crystal; symmetry; case; measured; functional; volume per atom [Å3/atom]
Ni₂CoSi₆; P3̄m1; uniaxial strain ε = +2.4% along [0001]; -; SevenNet-0 (machine-learned potential); 13
ZnCd₅SSe₅; Pm; -; -; PET-OMat-S (machine-learned potential); 28
AlCu; P4/mmm; -2% biaxial strain in the (110) plane; unstrained AlCu (C2/m): volume 14.03 Å³/atom (diffraction); GGA-PBEsol; 13
CuK₂Sb; Cmcm; -2% isotropic strain within the (001) plane; -; GGA-PBE; 33
SnAg₄Mg; F4̄3m; -; -; GGA-PBE; 20
SnSiO₄; Cmmm; +2% isotropic strain within the (001) plane; -; PBE+D3; 10
SnGeO4; Cmmm; +2% uniaxial strain along [001]; -; DFT-LDA; 11
Pt2Al3; P-3m1; at 15 GPa; -; rSCAN; 15